formula; symmetry; measured; theory; result
B5H9 (pentaboron nonahydride); I4mm, #107; -; r²SCAN+rVV10; theoretical E_g^dir 6.16 eV
Cu2GaAlS4; I-4; -; HSE; theoretical E_g^dir 2.61 eV
AuAlO2; I-4m2, #119; -; HSE; theoretical E_g^dir 3.31 eV
SrPb2S3; P-3m1, #164; -; HSE; "theoretical E_g^dir 1.76 eV; bandgap calculated with spin–orbit coupling (SOC) 1.31 eV"
AgNbMoO6; P-1, #2; -; HSE; theoretical E_g^dir 2.56 eV
ScCN2H(CN2); Cm, #8; -; HSE; theoretical E_g^dir 4.29 eV
MgGeN2 (magnesium germanium nitride); Pmc2_1, #26; MgGeN2 (Pna21): band gap = 4.28 eV (film, optical transmittance), density = 4.41 g/cm³ (X-ray density, X-ray powder diffraction); HSE; "theoretical E_g^dir 3.45 eV; theoretical density 4.45 g/cc"
KAcO2; R-3m, #166; -; r²SCAN; theoretical E_g^dir 4.10 eV